DFT results

- Ba2RhNbO6 (Fm-3m): HSE mean atomic volume 13.1 A^3/atom
- MgO2 (Pa-3), -1.5% biaxial strain in the (001) plane: HISS calculated band gap 8.04 eV [expt.: MgO2 (Pa-3): optical gap = 4.41 eV (nanostructure, UV-Vis absorption)]